DFT results

r2SCAN meta-GGA run on Hg3As4O12 (space group P-31m) finished: volume per atom = 13.7 A^3/atom
r2SCAN meta-GGA run on boron phosphate (space group P2/c) finished: volume per atom = 9.8 A^3/atom; vs observed: BPO4 (P3121): volume 9.48 Å³/atom (diffraction)
r²SCAN+rVV10 run on NaBe4P3 (space group P-3m1) finished: volume per atom = 14.7 A^3/atom
r2SCAN meta-GGA run on NaLi2AlAs2 (space group I-42d) finished: volume per atom = 19.8 A^3/atom